HISS gives N [C2/c] (at 4 GPa) a calculated band gap of 9.97 eV. In the lab, N2 (Pa-3) shows an optical gap of 8.5 eV (film, 6 K, VUV absorption).